Relaxed structures from a DFT study of C on O's site in In2O3 (Ia-3)

They can include metastable forms and reference structures, such as a clean host or a free molecule. Learned potentials proposed many of the starting structures, and made any amorphous part.

A periodic cell (CIn64O95, charge +6), relaxed in r2SCAN with forces of up to 0.29 eV/Å left:
160
Lattice="-10.1568 -10.1568 0 -10.1568 0 -10.1568 0 -10.1568 -10.1568" pbc="T T T"
In -20.296 -20.28 -20.281
O -11.566 -11.512 -19.39
O -16.569 -16.208 -18.866
O -14.271 -13.797 -18.949
In -12.429 -10.252 -17.888
In -13.044 -15.249 -17.781
In -15.265 -12.694 -17.433
In -10.12 -7.564 -17.428
O -11.216 -11.646 -16.662
O -13.892 -11.114 -16.657
O -16.152 -18.895 -16.618
O -14.264 -16.651 -16.572
O -16.573 -14.245 -16.632
O -8.789 -9.125 -16.527
O -18.914 -16.54 -16.178
O -13.801 -13.908 -16.223
O -11.55 -8.861 -15.982
In -9.465 -10.965 -15.888
In -17.592 -17.973 -15.389
In -10.157 -15.192 -15.266
In -12.728 -12.404 -15.318
In -12.706 -17.413 -15.222
In -15.206 -15.199 -15.227
In -17.745 -12.981 -15.207
In -5.117 -10.167 -15.217
C -11.064 -8.941 -14.767
O -13.896 -18.954 -14.254
O -16.624 -16.52 -14.268
O -13.789 -8.784 -14.288
O -11.473 -13.652 -14.198
O -10.842 -10.045 -14.204
O -10.831 -7.786 -14.182
O -8.648 -11.625 -14.136
O -11.126 -16.56 -13.889
O -16.168 -13.743 -13.896
O -14.023 -11.531 -13.875
O -6.664 -9.118 -13.864
O -13.878 -16.169 -13.802
O -8.74 -14.372 -13.834
O -18.985 -14.269 -13.822
In -15.232 -17.733 -13.02
In -9.947 -12.917 -12.882
In -17.425 -15.193 -12.704
In -12.355 -15.22 -12.664
In -2.889 -10.138 -12.676
In -7.883 -10.279 -12.628
In -13.12 -10.086 -12.619
In -12.457 -4.932 -12.634
In -10.16 -17.745 -12.35
In -15.204 -12.678 -12.346
In -5.081 -12.674 -12.32
In -10.209 -7.676 -12.134
O -8.869 -6.083 -11.663
O -8.813 -16.196 -11.552
O -13.883 -14.237 -11.572
O -16.548 -11.113 -11.598
O -11.505 -19.327 -11.528
O -9.174 -11.607 -11.459
O -6.388 -11.149 -11.535
O -11.523 -9.28 -11.549
O -14.276 -8.693 -11.483
O -4.137 -8.713 -11.495
O -6.082 -6.477 -11.517
O -11.144 -3.629 -11.494
O -11.124 -13.838 -11.437
O -19.325 -11.57 -11.428
O -8.729 -8.862 -11.277
O -11.656 -6.42 -11.3
O -11.578 -16.577 -11.104
O -16.666 -13.884 -11.139
O -6.525 -13.891 -11.11
O -13.803 -11.481 -11.112
O -3.654 -11.468 -11.11
In -7.614 -17.422 -10.154
In -15.239 -15.213 -10.17
In -17.755 -12.347 -10.162
In -15.234 -10.156 -10.155
In -2.558 -7.938 -10.155
In -7.613 -7.263 -10.19
In -10.162 -5.08 -10.209
In -10.163 -15.261 -10.109
In -5.108 -15.213 -10.115
In -12.703 -13.033 -10.125
In -7.586 -12.374 -10.075
In -10.169 -10.206 -10.104
In -5.081 -10.137 -10.144
In -12.724 -7.959 -10.124
In -12.745 -2.861 -10.145
O -8.753 -13.888 -9.172
O -11.602 -11.5 -9.15
O -16.631 -8.789 -9.208
O -6.557 -8.814 -9.223
O -13.786 -6.394 -9.211
O -3.666 -6.403 -9.189
O -8.725 -3.75 -9.214
O -9.211 -6.507 -8.886
O -9.161 -16.654 -8.78
O -14.277 -13.788 -8.818
O -16.219 -11.58 -8.824
O -6.046 -11.547 -8.787
O -11.119 -8.708 -8.846
O -6.439 -6.027 -8.773
O -11.523 -4.162 -8.799
O -11.485 -14.284 -8.672
O -8.814 -11.113 -8.716
O -13.893 -9.191 -8.73
O -3.758 -9.158 -8.731
O -1.005 -8.759 -8.644
O -8.87 -0.931 -8.556
In -10.199 -2.641 -8.098
In -15.187 -7.593 -7.983
In -5.14 -7.597 -8.016
In -10.174 -12.667 -7.945
In -17.345 -10.107 -7.693
In -7.947 -5.065 -7.655
In -7.918 -15.174 -7.642
In -12.376 -10.145 -7.583
In -7.287 -10.125 -7.596
In -2.906 -5.043 -7.642
In -10.16 -7.594 -7.283
In -5.078 -2.522 -7.287
O -13.953 -11.124 -6.492
O -8.826 -9.146 -6.486
O -4.199 -6.429 -6.492
O -11.483 -6.004 -6.495
O -6.397 -4.105 -6.533
O -9.137 -13.737 -6.438
O -11.153 -11.573 -6.384
O -6.038 -8.7 -6.431
O -1.368 -6.103 -6.369
O -9.195 -3.443 -6.365
O -8.714 -6.342 -6.091
O -6.476 -11.465 -6.023
O -11.597 -8.791 -6.04
O -3.641 -3.731 -6.032
O -6.649 -1.296 -6.021
In -10.12 -15.083 -5.189
In -2.779 -7.184 -5.19
In -12.717 -12.341 -5.061
In -10.168 -10.135 -5.057
In -5.078 -10.128 -5.088
In -7.619 -7.925 -5.086
In -5.071 -5.049 -5.076
In -7.481 -3.017 -5.033
O -8.745 -11.479 -4.069
O -6.443 -6.419 -4.113
O -1.42 -3.854 -4.098
O -6.397 -9.185 -3.656
O -9.184 -8.696 -3.726
O -5.981 -3.695 -3.689
O -4.148 -1.405 -3.726
O -11.522 -11.166 -3.628
O -3.633 -6.04 -3.648
In -5.102 -7.615 -2.862
In -10.136 -12.668 -2.843
In -7.952 -10.128 -2.522
In -7.231 -5.129 -2.49
O -3.799 -4.07 -1.377
O -6.021 -6.504 -1.314
O -8.739 -8.808 -0.939

A periodic cell (CIn32O47, charge +6), relaxed in r2SCAN with forces of up to 0.33 eV/Å left:
80
Lattice="0 0 -10.1568 0 10.1568 0 10.1568 0 0" pbc="T T T"
In 5.148 0 -10.104
In 7.604 2.236 -10.146
In 5.081 5.13 -10.147
In 10.145 5.151 -10.111
In 7.617 7.294 -10.14
In 2.565 7.946 -10.079
O 3.644 1.389 -9.272
O 6.508 3.775 -9.195
O 8.745 8.835 -9.191
O 1.407 6.49 -9.141
O 6.075 6.512 -8.855
O 9.191 1.449 -8.827
O 0.972 3.699 -8.835
O 6.42 1.005 -8.721
O 3.733 4.153 -8.707
O 8.821 6.076 -8.687
O 4.092 8.766 -8.685
O 1.31 9.304 -8.708
In 5.114 2.61 -8.031
In 10.131 7.635 -7.937
In 2.887 0.099 -7.775
In 2.206 5.154 -7.659
In 7.926 10.138 -7.687
In 7.265 5.096 -7.64
In 9.967 2.751 -7.392
In 5.164 7.564 -7.353
O 4.145 1.393 -6.526
O 3.759 6.164 -6.511
O 6.352 9.163 -6.542
O 6.003 3.661 -6.398
O 8.769 4.191 -6.444
O 0.971 6.504 -6.377
O 9.075 8.706 -6.418
O 8.768 1.406 -6.098
O 1.366 3.679 -6.115
O 6.511 6.424 -6.07
O 1.63 0.591 -5.839
O 3.267 9.121 -5.675
In 2.836 2.519 -5.355
In 5.246 0.088 -5.159
In 7.606 2.935 -5.08
In 5.141 5.143 -5.067
In 2.542 7.128 -5.056
In 9.841 10.113 -5.113
In 10.135 5.113 -5.041
In 7.562 7.898 -5.039
C 2.411 9.948 -4.955
O 1.55 9.181 -4.178
O 3.139 0.65 -4.101
O 6.408 1.435 -4.069
O 8.731 6.424 -4.055
O 3.756 3.72 -4.02
O 9.303 3.551 -3.762
O 6.031 8.809 -3.757
O 6.52 4.201 -3.674
O 4.112 6.507 -3.73
O 1.321 6.177 -3.603
O 8.841 9.178 -3.583
In 10.079 7.589 -2.765
In 5.282 2.779 -2.736
In 7.247 0.027 -2.494
In 7.971 5.13 -2.482
In 2.872 5.158 -2.469
In 5.12 7.622 -2.189
In 2.286 10.129 -2.23
In 10.076 2.686 -2.056
O 8.823 1.022 -1.455
O 1.327 4.191 -1.4
O 6.408 6.074 -1.432
O 6.042 1.453 -1.325
O 4.101 3.726 -1.318
O 9.167 6.522 -1.272
O 0.99 8.731 -1.34
O 3.825 9.199 -1.336
O 1.39 1.44 -1.126
O 6.526 8.841 -0.962
O 8.69 3.812 -0.92
O 3.663 6.478 -0.947
In 10.101 0.014 -0.022
In 2.544 2.968 -0.009

A periodic cell (CIn64O95, charge +6), relaxed in r2SCAN with forces of up to 0.22 eV/Å left:
160
Lattice="-10.1568 -10.1568 0 -10.1568 0 -10.1568 0 -10.1568 -10.1568" pbc="T T T"
O -11.567 -11.483 -19.355
O -14.284 -13.794 -18.978
O -16.589 -16.205 -18.907
In -13.055 -15.222 -17.786
In -12.417 -10.195 -17.84
In -15.266 -12.697 -17.436
O -16.153 -18.961 -16.692
O -13.916 -11.126 -16.655
O -14.336 -16.674 -16.565
O -16.599 -14.294 -16.637
O -11.219 -11.628 -16.58
O -18.957 -16.711 -16.293
O -11.5 -8.757 -16.267
O -13.832 -13.908 -16.226
O -8.521 -9.589 -16.004
O -6.892 -11.221 -15.852
In -17.464 -17.827 -15.536
In -12.709 -17.405 -15.264
In -10.478 -10.219 -15.278
In -15.217 -15.184 -15.227
In -10.201 -15.227 -15.238
In -17.792 -13.031 -15.228
In -12.787 -12.407 -15.218
In -10.152 -5.076 -15.21
C -7.743 -10.395 -15.13
O -8.605 -11.156 -14.353
O -7.011 -9.537 -14.274
O -13.777 -8.834 -14.284
O -13.955 -18.888 -14.219
O -16.58 -16.656 -14.164
O -11.6 -13.875 -14.242
O -11.14 -16.647 -13.904
O -16.221 -13.836 -13.874
O -14.259 -11.574 -13.88
O -11.003 -6.647 -13.919
O -13.85 -16.131 -13.843
O -18.974 -14.295 -13.813
O -8.841 -14.138 -13.764
O -11.447 -11.143 -13.734
In -15.051 -17.562 -12.89
In -10.249 -12.76 -12.945
In -12.346 -15.236 -12.666
In -2.889 -10.167 -12.674
In -13.071 -10.145 -12.677
In -12.361 -5.055 -12.679
In -17.458 -15.183 -12.639
In -10.16 -17.772 -12.376
In -5.037 -12.707 -12.367
In -7.896 -10.213 -12.408
In -15.241 -12.702 -12.342
In -10.247 -7.489 -12.198
O -11.525 -19.324 -11.591
O -8.827 -16.177 -11.619
O -13.914 -14.281 -11.587
O -6.335 -11.13 -11.563
O -11.472 -9.175 -11.613
O -19.339 -11.571 -11.473
O -9.185 -11.612 -11.529
O -16.574 -11.123 -11.537
O -14.25 -8.716 -11.499
O -4.138 -8.737 -11.491
O -6.082 -6.468 -11.467
O -8.832 -6.004 -11.525
O -11.128 -3.64 -11.488
O -11.158 -13.827 -11.445
O -8.763 -8.74 -11.298
O -11.583 -16.581 -11.128
O -16.67 -13.875 -11.09
O -6.498 -13.87 -11.149
O -13.802 -11.502 -11.124
O -3.652 -11.487 -11.127
O -11.638 -6.356 -11.083
In -7.613 -17.408 -10.221
In -10.163 -15.242 -10.166
In -5.075 -15.211 -10.172
In -12.702 -13.051 -10.154
In -17.793 -12.339 -10.152
In -15.204 -10.163 -10.178
In -2.554 -7.946 -10.166
In -12.704 -2.872 -10.153
In -7.588 -12.399 -10.097
In -10.212 -10.179 -10.15
In -5.055 -10.164 -10.102
In -12.709 -7.951 -10.148
In -7.631 -7.227 -10.112
In -5.09 -5.067 -10.141
In -10.178 -5.017 -10.107
O -16.629 -8.782 -9.251
O -8.753 -13.891 -9.195
O -11.598 -11.512 -9.187
O -6.555 -8.814 -9.229
O -13.796 -6.389 -9.204
O -3.678 -6.43 -9.188
O -8.74 -3.681 -9.14
O -14.234 -13.837 -8.858
O -9.176 -16.649 -8.849
O -6.068 -11.568 -8.804
O -8.834 -11.117 -8.782
O -11.122 -8.725 -8.839
O -0.992 -8.738 -8.816
O -9.211 -6.483 -8.811
O -11.492 -14.294 -8.716
O -16.212 -11.586 -8.714
O -13.892 -9.196 -8.734
O -3.755 -9.162 -8.73
O -6.426 -6.018 -8.695
O -11.511 -4.072 -8.702
O -8.85 -0.87 -8.661
In -15.183 -7.572 -8.054
In -10.177 -12.71 -7.95
In -10.175 -2.525 -7.957
In -5.112 -7.612 -7.949
In -17.394 -10.098 -7.797
In -7.955 -15.195 -7.673
In -12.344 -10.161 -7.634
In -7.316 -10.142 -7.612
In -7.976 -5.061 -7.616
In -2.89 -5.097 -7.638
In -0.192 -7.43 -7.414
In -4.98 -2.617 -7.358
In -10.175 -7.609 -7.268
O -13.96 -11.177 -6.564
O -8.858 -9.166 -6.504
O -11.524 -6.045 -6.514
O -6.394 -3.99 -6.537
O -9.196 -13.866 -6.423
O -11.158 -11.587 -6.421
O -6.081 -8.73 -6.429
O -4.105 -6.506 -6.417
O -1.377 -5.996 -6.442
O -9.201 -3.611 -6.381
O -6.528 -11.502 -6.051
O -3.637 -3.748 -6.056
O -11.653 -8.834 -6.039
O -8.74 -6.366 -6.034
In -15.049 -10.104 -5.167
In -12.675 -12.39 -5.071
In -10.171 -10.152 -5.068
In -5.107 -10.151 -5.086
In -7.633 -7.942 -5.077
In -2.554 -7.269 -5.062
In -5.044 -5.087 -5.077
In -7.615 -3.068 -5.068
O -8.757 -11.509 -4.09
O -6.498 -6.38 -4.126
O -1.422 -3.778 -4.087
O -6.034 -3.643 -3.756
O -4.145 -1.378 -3.781
O -11.535 -11.139 -3.658
O -9.189 -8.733 -3.743
O -3.693 -6.056 -3.651
O -6.411 -9.167 -3.649
In -10.159 -12.687 -2.861
In -5.077 -7.613 -2.888
In -7.952 -10.149 -2.54
In -7.264 -5.072 -2.529
O -6.032 -6.483 -1.353
O -3.739 -4.09 -1.436
O -8.743 -8.802 -0.975
In -10.176 -10.139 -0.037

A periodic cell (CIn32O47, charge +6), relaxed in r2SCAN with forces of up to 0.26 eV/Å left:
80
Lattice="0 0 -10.1568 0 10.1568 0 10.1568 0 0" pbc="T T T"
In 10.146 5.147 -10.116
In 7.626 7.269 -10.141
In 2.555 7.933 -10.125
In 5.169 10.134 -10.126
O 3.681 1.401 -9.337
O 6.506 3.745 -9.196
O 8.762 8.815 -9.194
O 1.407 6.492 -9.141
O 9.187 1.424 -8.859
O 0.976 3.69 -8.85
O 6.074 6.484 -8.87
O 6.41 0.988 -8.724
O 3.737 4.128 -8.734
O 8.826 6.064 -8.681
O 4.097 8.749 -8.716
O 1.309 9.297 -8.733
In 5.1 2.588 -8.022
In 2.904 0.123 -7.896
In 10.13 7.626 -7.922
In 2.211 5.109 -7.679
In 7.259 5.071 -7.656
In 7.904 10.111 -7.706
In 9.959 2.735 -7.428
In 5.169 7.555 -7.378
O 3.78 6.126 -6.553
O 4.053 1.335 -6.537
O 8.764 4.172 -6.459
O 6.292 9.173 -6.504
O 5.99 3.634 -6.406
O 0.966 6.442 -6.384
O 9.064 8.721 -6.387
O 8.712 1.431 -6.162
O 1.367 3.574 -6.111
O 6.512 6.403 -6.09
O 1.49 0.505 -5.86
O 3.047 9.027 -5.821
C 2.039 9.625 -5.291
In 2.818 2.436 -5.234
In 5.173 0.107 -5.082
In 7.582 2.941 -5.08
In 5.163 5.129 -5.061
In 2.562 6.949 -5.063
In 9.609 0.045 -5.022
In 10.124 5.054 -5.044
In 7.526 7.867 -5.03
O 1.478 9.139 -4.234
O 6.518 1.376 -4.097
O 3.707 3.858 -4.09
O 8.718 6.384 -4.059
O 3.576 1.042 -3.752
O 9.303 3.497 -3.775
O 4.131 6.535 -3.736
O 6.003 8.789 -3.75
O 6.469 4.127 -3.649
O 1.307 6.124 -3.602
O 8.8 9.118 -3.533
In 5.128 2.619 -2.835
In 10.09 7.553 -2.767
In 7.224 0.014 -2.479
In 2.888 5.139 -2.47
In 7.939 5.083 -2.49
In 2.414 0.059 -2.308
In 5.121 7.607 -2.173
In 10.082 2.675 -2.048
O 8.825 1.006 -1.476
O 4.102 3.689 -1.358
O 1.32 4.191 -1.408
O 6.414 6.062 -1.436
O 1.05 8.778 -1.446
O 6.031 1.435 -1.342
O 9.167 6.504 -1.279
O 3.83 9.163 -1.324
O 1.4 1.427 -1.134
O 6.543 8.815 -0.956
O 8.691 3.801 -0.921
O 3.666 6.443 -0.949
In 10.115 10.151 -0.069
In 7.589 2.218 -0.017
In 2.546 2.968 -0.044
In 5.096 5.082 -0.023

A periodic cell (CIn64O95, charge +6), relaxed in r2SCAN with forces of up to 0.13 eV/Å left:
160
Lattice="-10.1568 -10.1568 0 -10.1568 0 -10.1568 0 -10.1568 -10.1568" pbc="T T T"
O -11.544 -11.499 -19.341
O -14.269 -13.808 -18.977
O -16.576 -16.22 -18.909
In -12.414 -10.207 -17.862
In -13.046 -15.243 -17.787
In -15.264 -12.708 -17.445
O -16.245 -19.01 -16.684
O -13.892 -11.144 -16.66
O -14.33 -16.705 -16.555
O -16.589 -14.294 -16.646
O -11.187 -11.593 -16.536
O -18.947 -16.81 -16.274
O -11.557 -8.716 -16.318
O -13.825 -13.929 -16.236
O -7.106 -11.328 -15.984
O -8.654 -9.693 -16.018
C -8.11 -10.73 -15.455
In -17.486 -17.907 -15.388
In -12.7 -17.43 -15.256
In -10.214 -15.264 -15.247
In -15.21 -15.187 -15.218
In -17.781 -13.035 -15.239
In -12.786 -12.44 -15.223
In -10.701 -10.113 -15.173
In -10.131 -5.096 -15.21
O -8.665 -11.208 -14.395
O -13.735 -8.853 -14.3
O -13.852 -18.926 -14.227
O -16.61 -16.517 -14.214
O -11.587 -13.893 -14.245
O -11.135 -16.665 -13.905
O -16.213 -13.787 -13.887
O -14.246 -11.577 -13.891
O -6.61 -9.156 -13.924
O -10.988 -6.681 -13.936
O -13.883 -16.193 -13.826
O -18.974 -14.289 -13.822
O -8.836 -14.2 -13.748
O -11.469 -11.185 -13.667
In -15.183 -17.698 -12.977
In -10.218 -12.787 -12.94
In -12.367 -15.274 -12.678
In -17.444 -15.175 -12.656
In -13.086 -10.15 -12.658
In -2.873 -10.173 -12.676
In -12.352 -5.053 -12.673
In -7.76 -10.128 -12.474
In -10.149 -17.784 -12.379
In -15.235 -12.701 -12.351
In -5.023 -12.726 -12.346
In -10.231 -7.487 -12.191
O -11.507 -19.338 -11.596
O -8.816 -16.195 -11.618
O -13.899 -14.274 -11.602
O -9.113 -11.555 -11.626
O -11.468 -9.172 -11.626
O -11.147 -13.841 -11.455
O -19.329 -11.583 -11.478
O -6.318 -11.173 -11.543
O -16.568 -11.124 -11.544
O -4.139 -8.754 -11.504
O -14.237 -8.712 -11.499
O -6.08 -6.492 -11.498
O -8.828 -5.991 -11.535
O -11.117 -3.639 -11.484
O -8.751 -8.746 -11.303
O -11.567 -16.59 -11.132
O -16.654 -13.889 -11.097
O -6.489 -13.897 -11.146
O -13.799 -11.512 -11.125
O -3.618 -11.501 -11.124
O -11.633 -6.357 -11.085
In -7.605 -17.405 -10.229
In -15.227 -15.254 -10.18
In -10.149 -15.244 -10.175
In -12.69 -13.061 -10.165
In -17.783 -12.361 -10.171
In -15.181 -10.17 -10.193
In -10.187 -10.188 -10.19
In -2.559 -7.955 -10.196
In -15.221 -5.072 -10.161
In -7.585 -12.394 -10.128
In -5.04 -10.178 -10.111
In -12.695 -7.958 -10.138
In -7.617 -7.238 -10.14
In -10.166 -5.016 -10.11
In -12.687 -2.883 -10.142
O -16.58 -8.76 -9.299
O -8.738 -13.893 -9.205
O -11.586 -11.516 -9.206
O -6.546 -8.828 -9.238
O -13.79 -6.408 -9.192
O -3.662 -6.438 -9.2
O -8.733 -3.678 -9.132
O -14.229 -13.848 -8.874
O -11.114 -8.748 -8.856
O -9.157 -16.641 -8.849
O -6.057 -11.579 -8.81
O -8.829 -11.129 -8.807
O -0.985 -8.741 -8.832
O -9.206 -6.5 -8.828
O -11.48 -14.299 -8.729
O -16.203 -11.595 -8.744
O -13.892 -9.21 -8.726
O -3.749 -9.169 -8.739
O -6.412 -6.033 -8.723
O -11.494 -4.079 -8.69
O -8.842 -0.863 -8.657
In -10.169 -12.72 -7.96
In -15.183 -7.587 -8.024
In -5.104 -7.619 -7.968
In -17.369 -10.065 -7.896
In -10.164 -2.522 -7.932
In -7.934 -15.21 -7.667
In -2.88 -5.098 -7.657
In -12.354 -10.178 -7.63
In -7.304 -10.153 -7.631
In -7.969 -5.093 -7.648
In -0.186 -7.424 -7.437
In -4.963 -2.614 -7.376
In -10.167 -7.635 -7.286
O -6.364 -4.033 -6.575
O -14.03 -11.145 -6.514
O -8.843 -9.185 -6.516
O -11.52 -6.071 -6.523
O -1.363 -5.984 -6.452
O -9.186 -13.892 -6.434
O -11.179 -11.609 -6.43
O -6.064 -8.734 -6.438
O -4.095 -6.508 -6.437
O -9.198 -3.645 -6.378
O -6.516 -11.504 -6.063
O -11.626 -8.847 -6.06
O -3.628 -3.748 -6.07
O -8.729 -6.381 -6.049
In -12.692 -12.391 -5.063
In -10.169 -10.163 -5.08
In -5.089 -10.16 -5.102
In -15.123 -10.072 -5.066
In -7.619 -7.955 -5.089
In -2.561 -7.242 -5.071
In -5.01 -5.106 -5.089
In -7.587 -3.259 -5.066
O -8.752 -11.51 -4.102
O -6.488 -6.385 -4.141
O -1.425 -3.799 -4.092
O -9.174 -8.741 -3.751
O -6.001 -3.677 -3.755
O -4.165 -1.399 -3.766
O -11.53 -11.158 -3.666
O -6.388 -9.177 -3.656
O -3.685 -6.063 -3.643
In -10.153 -12.696 -2.872
In -5.064 -7.626 -2.897
In -7.941 -10.157 -2.549
In -7.24 -5.103 -2.51
O -6.009 -6.502 -1.359
O -3.73 -4.109 -1.422
O -8.726 -8.813 -0.973
In -10.166 -10.147 -0.044

A periodic cell (CIn32O47, charge +6), relaxed in HSE06 with forces of up to 0.29 eV/Å left:
80
Lattice="0 0 -10.1568 0 10.1568 0 10.1568 0 0" pbc="T T T"
In 5.096 0.017 -10.153
In 7.59 2.215 -10.105
In 5.074 5.108 -10.148
In 7.574 7.303 -10.121
In 2.613 7.909 -10.099
In 0.021 10.137 -10.025
O 3.653 1.37 -9.254
O 6.528 3.769 -9.201
O 1.427 6.415 -9.168
O 8.731 8.787 -9.183
O 0.983 3.647 -8.845
O 3.747 4.122 -8.769
O 6.047 6.527 -8.802
O 4.081 8.764 -8.799
O 6.409 0.985 -8.733
O 8.817 5.96 -8.734
O 9.16 1.418 -8.612
O 1.249 9.267 -8.425
In 10.092 7.527 -8.084
In 5.088 2.586 -8.043
In 2.985 0.101 -7.688
In 2.289 5.133 -7.68
In 7.877 10.078 -7.676
In 7.255 5.106 -7.637
In 5.068 7.636 -7.303
In 0.058 2.632 -7.249
O 4.176 1.465 -6.482
O 5.985 3.747 -6.489
O 3.766 6.108 -6.5
O 9.088 8.685 -6.463
O 6.344 9.195 -6.493
O 1.004 6.848 -6.352
O 1.372 1.109 -6.346
O 8.83 4.095 -6.292
O 1.458 3.894 -6.083
O 6.541 6.434 -6.057
O 3.481 8.938 -5.974
O 8.683 1.281 -5.775
In 0.75 9.372 -5.829
In 2.738 2.385 -5.243
In 7.373 2.971 -5.178
In 0.054 5.336 -5.238
In 5.029 0.025 -5.065
In 5.139 5.166 -5.069
In 7.576 7.965 -5.13
In 2.706 7.222 -4.994
C 9.09 1.093 -4.547
O 6.365 1.427 -4.117
O 3.78 3.803 -4.122
O 9.559 2.157 -3.972
O 8.842 6.563 -4.028
O 1.403 8.775 -3.965
O 8.996 10.135 -3.987
O 3.494 1.061 -3.706
O 6.606 4.184 -3.666
O 1.409 5.972 -3.683
O 4.211 6.536 -3.697
O 6.243 8.815 -3.707
In 5.049 2.573 -2.849
In 0.226 7.447 -2.708
In 2.93 5.064 -2.507
In 7.894 5.258 -2.457
In 7.205 0.104 -2.443
In 2.288 10.054 -2.445
In 5.131 7.656 -2.167
In 10.1 2.462 -1.942
O 1.305 4.058 -1.462
O 6.398 6.121 -1.37
O 3.81 9.166 -1.405
O 6.026 1.477 -1.331
O 4.104 3.681 -1.348
O 9.201 6.505 -1.282
O 8.779 0.909 -1.24
O 1.036 8.697 -1.203
O 1.42 1.279 -1.067
O 8.683 3.75 -1.124
O 3.654 6.416 -0.977
O 6.521 8.86 -0.952
In 2.557 2.9 -0.034
In 0.003 5.039 -0.002

A periodic cell (CIn32O47, charge +5, net moment 1 μB), relaxed in HSE06 with forces of up to 0.27 eV/Å left:
80
Lattice="0 0 -10.1568 0 10.1568 0 10.1568 0 0" pbc="T T T"
In 5.129 -0.001 -10.125
In 7.601 2.215 -10.147
In 10.139 5.129 -10.115
In 7.608 7.287 -10.141
In 2.551 7.931 -10.091
O 3.645 1.378 -9.265
O 6.5 3.754 -9.194
O 8.738 8.82 -9.174
O 1.4 6.478 -9.137
O 6.074 6.488 -8.857
O 9.178 1.435 -8.817
O 0.963 3.692 -8.837
O 6.411 0.987 -8.734
O 3.725 4.138 -8.723
O 8.814 6.066 -8.696
O 4.092 8.742 -8.702
O 1.314 9.278 -8.714
In 5.107 2.595 -8.026
In 10.123 7.618 -7.928
In 2.904 0.069 -7.785
In 2.195 5.127 -7.664
In 7.918 10.132 -7.679
In 7.265 5.083 -7.645
In 9.959 2.742 -7.392
In 5.163 7.542 -7.361
O 4.137 1.386 -6.524
O 8.763 4.174 -6.455
O 3.752 6.149 -6.518
O 6.338 9.144 -6.543
O 6.013 3.659 -6.408
O 0.962 6.46 -6.383
O 9.078 8.716 -6.403
O 8.754 1.396 -6.104
O 1.364 3.641 -6.125
O 6.503 6.41 -6.073
O 1.642 0.534 -5.832
O 3.257 9.069 -5.726
In 2.795 2.451 -5.322
In 5.243 0.065 -5.156
In 7.6 2.922 -5.082
In 5.133 5.116 -5.076
In 2.532 7.091 -5.061
In 9.834 10.13 -5.073
In 10.124 5.085 -5.043
In 7.565 7.881 -5.044
C 2.421 9.879 -4.983
O 1.581 9.103 -4.206
O 3.174 0.556 -4.125
O 6.402 1.414 -4.073
O 8.722 6.398 -4.057
O 3.752 3.678 -4.032
O 9.27 3.567 -3.757
O 6.035 8.785 -3.756
O 6.505 4.179 -3.674
O 4.102 6.465 -3.732
O 1.314 6.151 -3.606
O 8.829 9.136 -3.578
In 10.063 7.552 -2.765
In 5.271 2.761 -2.748
In 7.246 0.002 -2.487
In 2.867 5.129 -2.469
In 7.958 5.107 -2.484
In 2.237 10.106 -2.258
In 5.102 7.608 -2.193
In 10.077 2.644 -2.086
O 8.808 0.993 -1.428
O 1.326 4.165 -1.396
O 6.402 6.065 -1.431
O 6.043 1.441 -1.339
O 4.1 3.714 -1.323
O 9.148 6.495 -1.271
O 0.971 8.704 -1.345
O 3.791 9.193 -1.345
O 1.381 1.41 -1.097
O 3.656 6.464 -0.955
O 6.499 8.825 -0.963
O 8.698 3.777 -0.938
In 2.535 2.946 -0.011
In 5.078 5.114 0.001
In 10.097 10.155 -0.005

A periodic cell (CIn32O47, charge +5, net moment 1 μB), relaxed in DD-RSH-CAM with forces of up to 0.12 eV/Å left:
80
Lattice="0 0 -10.1568 0 10.1568 0 10.1568 0 0" pbc="T T T"
In 10.096 0.004 -10.155
In 5.08 5.113 -10.153
In 5.124 0.008 -10.137
In 7.597 2.218 -10.147
In 10.138 5.134 -10.117
In 7.608 7.287 -10.144
In 2.552 7.932 -10.087
O 3.648 1.382 -9.261
O 6.492 3.748 -9.187
O 8.742 8.819 -9.176
O 1.394 6.484 -9.133
O 6.082 6.481 -8.852
O 9.167 1.436 -8.813
O 0.956 3.705 -8.835
O 6.41 0.985 -8.745
O 3.719 4.134 -8.729
O 8.812 6.068 -8.702
O 4.095 8.744 -8.698
O 1.324 9.282 -8.724
In 5.107 2.595 -8.023
In 10.122 7.611 -7.935
In 2.916 0.062 -7.784
In 2.191 5.126 -7.667
In 7.91 10.13 -7.687
In 7.267 5.08 -7.643
In 9.955 2.746 -7.397
In 5.166 7.538 -7.363
O 4.134 1.382 -6.525
O 3.75 6.154 -6.514
O 6.332 9.143 -6.536
O 6.023 3.664 -6.412
O 8.762 4.167 -6.449
O 0.964 6.447 -6.382
O 9.062 8.701 -6.421
O 8.764 1.39 -6.1
O 1.365 3.63 -6.132
O 6.499 6.412 -6.076
O 1.651 0.519 -5.82
O 3.251 9.073 -5.711
In 2.794 2.444 -5.323
In 5.239 0.061 -5.147
In 7.606 2.92 -5.078
In 5.139 5.111 -5.077
In 2.535 7.088 -5.062
In 9.84 10.098 -5.113
In 10.12 5.085 -5.04
In 7.56 7.877 -5.042
C 2.419 9.874 -4.977
O 1.583 9.11 -4.211
O 3.16 0.544 -4.131
O 6.395 1.417 -4.076
O 3.768 3.668 -4.043
O 8.724 6.405 -4.049
O 9.269 3.581 -3.742
O 6.512 4.178 -3.676
O 4.102 6.453 -3.729
O 6.045 8.787 -3.749
O 1.318 6.158 -3.611
O 8.835 9.142 -3.597
In 10.06 7.553 -2.764
In 5.279 2.77 -2.748
In 7.254 0.004 -2.488
In 2.871 5.137 -2.463
In 7.956 5.11 -2.482
In 2.233 10.096 -2.258
In 5.101 7.609 -2.188
In 10.068 2.661 -2.06
O 8.804 0.998 -1.416
O 1.333 4.169 -1.385
O 6.403 6.072 -1.424
O 6.05 1.443 -1.345
O 4.102 3.729 -1.329
O 9.143 6.494 -1.276
O 0.968 8.71 -1.348
O 3.782 9.191 -1.335
O 1.379 1.414 -1.113
O 3.664 6.472 -0.952
O 6.495 8.827 -0.967
O 8.695 3.783 -0.932
In 2.537 2.951 -0.012
